Computed values

1. AgAlS2 (silver thioaluminate) (space group P3m1, #156): PBEsol calculated band gap 1.78 eV; vs lab value: AgAlS2 (I-42d): band gap = 3.13 eV (single crystal, room-temperature gap)